{"compound": "InAlS3", "space_group": "R32", "method": "PBEsol", "enthalpy of formation [eV atom⁻¹]": -0.8}
{"compound": "NbTaLi2O6", "space_group": "C2/m", "method": "PBEsol", "enthalpy of formation [eV atom⁻¹]": -2.7}
{"compound": "InSc5N6", "space_group": "P2/m", "method": "PBE", "enthalpy of formation [eV atom⁻¹]": -1.5}
{"compound": "Ni4In3Al3", "space_group": "P2/m", "method": "MACE-MPA-0 (machine-learned potential)", "enthalpy of formation [eV atom⁻¹]": -0.3}
{"compound": "Zr2HfGeO8", "space_group": "R-3m", "method": "MACE-MPA-0 (machine-learned potential)", "enthalpy of formation [eV atom⁻¹]": -2.9}
{"compound": "Hf2GeSiO8", "space_group": "I-4", "method": "PBE", "enthalpy of formation [eV atom⁻¹]": -2.8}
{"compound": "ZnMg3S4", "space_group": "P3m1", "method": "PW91", "enthalpy of formation [eV atom⁻¹]": -1.4}
{"compound": "Sn2CuBi2Pd3", "space_group": "Pmm2", "method": "WC", "remark": "doubtful: it includes the strain energy of another functional's geometry", "enthalpy of formation [eV atom⁻¹]": -0.1}
{"compound": "SbNbTe4", "space_group": "P-6m2", "method": "r2SCAN", "remark": "doubtful: it includes the strain energy of another functional's geometry", "enthalpy of formation [eV atom⁻¹]": -0.1}
{"compound": "Lu2YLaO6", "space_group": "Pm", "method": "PBE", "enthalpy of formation [eV atom⁻¹]": -3.4}
{"compound": "Sn3ZrS8", "space_group": "R-3m", "method": "AM05", "enthalpy of formation [eV atom⁻¹]": -0.6}
{"compound": "Ag3CuNi2Sn2", "space_group": "Amm2", "method": "PBE", "remark": "doubtful: it includes the strain energy of another functional's geometry", "enthalpy of formation [eV atom⁻¹]": 0.1}
{"compound": "AuIn", "space_group": "Pm-3m", "method": "PBE", "remark": "doubtful: it includes the strain energy of another functional's geometry", "enthalpy of formation [eV atom⁻¹]": -0.1, "observed": "AuIn (phase not stated): formation enthalpy = -10.8 kcal/mol (298.15 K)"}
{"compound": "Al4NP2As", "space_group": "R3m", "method": "MACE-MPA-0 (machine-learned potential)", "enthalpy of formation [eV atom⁻¹]": -0.6}
{"compound": "Ga2Sn2O5", "space_group": "P-3m1", "method": "vdW-DF-cx", "remark": "doubtful: it includes the strain energy of another functional's geometry", "enthalpy of formation [eV atom⁻¹]": -1.4}
{"compound": "Li3LaPSb", "space_group": "P3m1", "method": "PBE", "enthalpy of formation [eV atom⁻¹]": -0.9}
{"compound": "ZrHfCo4Si4", "space_group": "Cmmm", "method": "SevenNet-0 (machine-learned potential)", "enthalpy of formation [eV atom⁻¹]": -0.8}
{"compound": "P2O3", "space_group": "Fd-3m", "method": "r²SCAN+D3(BJ)", "remark": "doubtful", "enthalpy of formation [eV atom⁻¹]": -1.6, "observed": "P4O6 (monoclinic, P21/m): formation enthalpy = -1640 kJ/mol (298 K)"}
{"compound": "In2GaAlO6", "space_group": "R3", "method": "PBE+D3(BJ)", "enthalpy of formation [eV atom⁻¹]": -2.0}
{"compound": "Al8P2N3Sb3", "space_group": "P3m1", "method": "SCAN", "remark": "doubtful: it includes the strain energy of another functional's geometry", "enthalpy of formation [eV atom⁻¹]": -0.4}
{"compound": "Al3P2As", "space_group": "Pmn21", "method": "PET-OMat-S+D3(BJ) (machine-learned potential)", "enthalpy of formation [eV atom⁻¹]": -0.5}
{"compound": "BC2P", "space_group": "Pmm2", "method": "PBEsol", "enthalpy of formation [eV atom⁻¹]": 0.2}
{"compound": "Ga5AsSb4", "space_group": "Imm2", "method": "PBEsol", "remark": "doubtful: it includes the strain energy of another functional's geometry", "enthalpy of formation [eV atom⁻¹]": -0.1}
{"compound": "BaSi2", "space_group": "P6/mmm", "method": "PBEsol", "enthalpy of formation [eV atom⁻¹]": -0.4, "observed": "BaSi2 (Pnma): formation enthalpy = -140 kJ/mol (powder, Knudsen effusion vapour pressures)"}